* cubic LiRaF3 (Pm-3m): hybrid DFT (HSE06) calculated least direct gap 9.10 eV, calculated band gap with spin-orbit coupling 8.90 eV
* monoclinic Ca2LaSbO6 (Pc), temperature: 300: DFT (r2SCAN) lattice thermal conductivity in its best direction at 300 K by the Boltzmann equation in r2SCAN 2.27 W/(m K), mean lattice thermal conductivity with one isotope of each element at 300 K by the Boltzmann equation in r2SCAN 2.22 W/(m K), share of the heat-carrying phonons' scattering that is by four-phonon collisions at 300 K by the Boltzmann equation in r2SCAN 15 %, free path beyond which half of the heat is carried at 300 K by the Boltzmann equation in r2SCAN 29.6 nm
* Cs2CaH4 (I4/mmm): r2SCAN+rVV10 density 3.24 g/cm³, energy above competing phases -3 meV/atom, cohesive energy 2.35 eV/atom
* trigonal Ti3SiN2 (P-3m1): DFT (r2SCAN) density 4.81 g/cm³, energy above competing phases 127 meV/atom, cohesive energy 6.15 eV/atom, states at Fermi level 0.58 per eV per atom
* cubic SrPd3 (Pm-3m): DFT (r2SCAN) width of the hyperbolic range of photon energy 0.00 eV, chroma C* 18, lightness L* 77, redness a* 0.00, yellowness b* 18, least plasma energy over polarisations 3.99 eV
* alpha-ZrNI (Pmmn): r2SCAN+D4 density 5.22 g/cm³, energy above competing phases -131 meV/atom; vs observed: density = 5.31 g/cm³ (FeOCl type, X-ray density, X-ray powder diffraction)
* hexagonal Sm3CuGeS7 (P63): DFT (r2SCAN) largest coupling of a longitudinal thickness vibration 11.4 %, largest longitudinal piezoelectric strain coefficient 27.9 pC/N, largest longitudinal piezoelectric stress coefficient 1.33 C/m², largest transverse coefficient e31,f of a clamped film 1.20 C/m², largest longitudinal piezoelectric voltage coefficient 140.4 mV m/N, largest harvesting figure e31,f²/ε 8.4 GPa
* cubic YMgOsH6 (F-43m): DFT (r2SCAN) net moment 0.00 μB/atom
* rhombohedral NaHfS2 (R-3m): DFT (r2SCAN) width of the clear window above the lowest plasmon 0.98 eV, width of the hyperbolic range of photon energy 1.30 eV, chroma C* 25, lightness L* 39, redness a* 19, yellowness b* -15
* hexagonal SrAu5 (P6/mmm): r2SCAN+rVV10 share of sunlight that a flat surface absorbs 33 %, plasmonic quality −ε1/ε2 at 633 nm 0.29, reflectance at 633 nm 61 %, transmittance of daylight through a film 10 nm thick 40 %, contrast of the reflectance between polarisations at 633 nm 44 points
* monoclinic PbS (C2/m): DFT (r2SCAN) density-of-states mass of the electrons 0.76 mₑ, electron mass in the lightest direction 0.30 mₑ, electron mass in the heaviest direction 0.46 mₑ, electrons' distance to the next band at their edge 0.26 eV, density-of-states mass of the holes 0.73 mₑ, hole mass in the lightest direction 0.25 mₑ; vs observed: PbS (Fm-3m): electron mass = 0.16 m_e (300 K, n-type, 1-17e17 cm-3, apparent Faraday mass assuming spherical energy surfaces, Faraday rotation), hole mass = 0.1 m_e
* tetragonal CuZn2GaTe4 (P-42m): hybrid DFT (HSE06) volume 28.3 Å³/atom
* rhombohedral CdCN2 (R-3m): hybrid DFT (HSE06) energy of formation 0.09 eV/atom
* cubic LiZr2S4 (Fd-3m): a learned potential, at 300 K with vibrations, on a structure that the potential relaxed and DFT didn't volume at 300 K with vibrations by a learned potential 20.92 Å³ per atom
* CsSn2Br5 (I4/mcm): r2SCAN+rVV10 with independent particles and HSE06's gap, at 589 nm birefringence at 589 nm, if that lies below the direct gap 0.134, refractive index at 589 nm, if that lies below the direct gap 2.30
* half-Heusler TiPdSn: r2SCAN+rVV10 volume 19.4 Å³/atom
* Co3PtN (Pm-3m): DFT (r2SCAN) calculated band gap 0.00 eV
* tetragonal KLiNb2O6 (P4mm): r2SCAN+rVV10 calculated least direct gap 2.32 eV
* orthorhombic BN (Immm): hybrid DFT (HSE06) calculated least direct gap 6.01 eV; vs observed: BN (hexagonal (layered), P63/mmc): smallest direct gap = 6.42 eV (film, 300 K, photocurrent excitation spectroscopy)
* orthorhombic MnFe2B4 (Immm): r2SCAN, from the Fermi surface mean plasma frequency 2.68 eV
* RhPd4GaPb2 (I4/mcm): DFT (r2SCAN) density 11.98 g/cm³, energy above competing phases 139 meV/atom, cohesive energy 4.06 eV/atom, states at Fermi level 0.39 per eV per atom
* Li3ZnSbO5 (Cm): hybrid DFT (HSE06) calculated least direct gap 3.22 eV
* hexagonal TiVB4 (P6/mmm): DFT (r2SCAN) net moment 0.00 μB/atom
* rhombohedral K2RhInH6 (R3m): hybrid DFT (HSE06) net moment 0.00 μB/atom